First-principles data

Compound	Space group	Case	Method	Remark	Result	expt.
BAl3Sb4	Pmm2	-	optB88-vdW	-	D(E) averaged from about 0.2 eV below to about 0.2 eV above E_F 0.294 states/eV per atom	-
ZnHgSeTe	#25	-	rSCAN	doubtful: it includes the strain energy of another functional's geometry	E_form -0.4 eV/atom	-
Ga2Al4N3Sb3	#156	under 2 GPa	DFT-r2SCAN	-	D(E) averaged from about 0.4 eV below to about 0.4 eV above E_F 0.260 states/eV per atom	-
MgZnO2	Pmc21	on the lattice of CdZnO2	DFT-PBEsol	-	mean distance to the closest neighbouring atom 2.072 Å; average nearest-neighbor distance at the 4-coordinate Mg site 2.084 Å	-
cubic SbNa3	#225	-	DFT-PBE	-	computed E_g 0.4 eV	SbNa3 (α, P63/mmc): band gap 1.1 eV
CaBiI	#69	-	DFT-r2SCAN	-	D(E) averaged from about 0.2 eV below to about 0.2 eV above E_F 0.244 states/eV per atom	-
Sn2NCl	#115	-	DFT-PBEsol	-	volume per atom 21 Å3/atom	-
FeNbO4	#65	ferromagnetic	DFT (LDA)	-	magnetic moment 0.8 μB per atom	-
WS2	#194	ε_biax = +3% in the (0001) plane	GFN1-xTB (tight binding)	-	volume per atom 18 Å3/atom	unstrained WS2 (P63/mmc): volume 17.68 Å³/atom (diffraction)
NaLiNb2O6	#146	-	DFT-r2SCAN	-	a-axis lattice constant 5.327 Å; c lattice constant 13.87 Å; theoretical density 4.555 g/cm^3; mean distance to the closest neighbouring atom 1.951 Å	-
CsGa7	#166	-1% strain applied along the [0001] axis	WC	-	computed E_g 0.0 eV	-
WMo6C7	#187	under 4 GPa	DFT-PBE	-	volume per atom 10 Å3/atom	-
NiPdGeSi	#6	-	DFT-PBEsol	-	shortest Ni nearest-neighbour distance 2.377 Å; longest Ni bond length in the first coordination shell 2.867 Å	-
ordered Ge0.25Si0.75O2	#5	under 16 GPa	DFT-PBEsol	without LO-TO splitting	highest optical phonon frequency at Γ 1107 cm⁻¹	-
HfO2	P3121	-	revPBE	doubtful: it includes the strain energy of another functional's geometry	E_form -3.2 eV/atom	HfO2 (phase not stated): formation enthalpy -271 kcal/mol (298 K)
ordered HgSe0.75Te0.25	#8	-	Stillinger-Weber (force field)	-	bulk modulus B_0 49 GPa	-
ordered W0.25Mo0.75N	#10	+1% strain applied along the [010] axis	DFT-PBEsol	-	volume per atom 10 Å3/atom	-
TaTi3Si4	#47	ε_biax = +1.5% in the (001) plane	LAK	-	D(E) averaged from about 0.2 eV below to about 0.2 eV above E_F 0.545 states/eV per atom	-
Mg2ZnO3	#139	ε_biax = -1.6% in the (001) plane	DFT-PBEsol	-	CBM effective mass 0.29 m₀	-
TiMoTe4	-	two-dimensional crystal, ε_xx = +2%, other strain components zero, x ∥ shortest lattice vector	DFT-PBEsol	doubtful	work function 5.0 eV	-
Sr2AlBiO6	#123	-	SevenNet-l3i5 (machine-learned potential)	-	elastic constant C44 76.46 GPa; Poisson's ratio (Hill) 0.224; longitudinal sound velocity v_l (polycrystalline) 6.157 km s⁻¹; transverse sound velocity v_t of the polycrystalline aggregate 3.670 km s⁻¹; θ_D from elastic constants 508.4 K	-
Sb2SSeI2	#11	-1.6% strain applied along the [001] axis	PBE+D3(BJ)	doubtful	direction-averaged hole mass m_h (harmonic mean) 0.632 m₀	-
pyrite-type MgTe2	Pa-3	+3% biaxial strain in the (111) plane	DFT (LDA)	doubtful	CBM effective mass 0.44 m₀	-
GaSb	R-3m	-	r²SCAN+D4	-	computed smallest valence-to-conduction band gap at the same k-point 0.408 eV	GaSb (zinc blende, F-43m): band gap 0.72 eV (300 K, optical absorption)
cubic perovskite PbSnO3	-	relaxed from Pm-3m	DFT (LDA)	-	volume per atom 13 Å3/atom	PbSnO3 (Fd-3m): volume 15.39 Å³/atom (diffraction)
ordered CdS0.5Te0.5	#156	-	PBE+D3	-	bulk modulus B_0 47 GPa	-
Sr2TaSnO6	#123	under 3 GPa	DFT-PBE	-	a-axis lattice constant 4.108 Å; c lattice constant 8.267 Å; theoretical density 6.795 g/cm^3; mean distance to the closest neighbouring atom 2.190 Å; shortest O nearest-neighbour distance 1.958 Å; longest O bond length in the first coordination shell 2.175 Å	-
VRuSi	#157	-	DFT-PBEsol	-	E_form -0.5 eV/atom	-
ScFeO3	#9	-	PBE+U	-	magnetic moment 0.0 μB per atom	-
BaSrZr2O6	#38	-	DFT-PBE	-	theoretical density 5.630 g/cm^3; mean distance to the closest neighbouring atom 2.234 Å; a-axis lattice constant 8.398 Å; lattice constant b 5.940 Å; c lattice constant 5.953 Å; average nearest-neighbor distance at the 6-coordinate Zr site 2.102 Å	-
MoReS6	P4/m	at 2 GPa	DFT-PBEsol	-	relative volume variation -1.533 %	-
Zn3HgS2Se2	Pmm2	-	PET-OMat-S (machine-learned potential)	-	E_form -0.6 eV/atom	-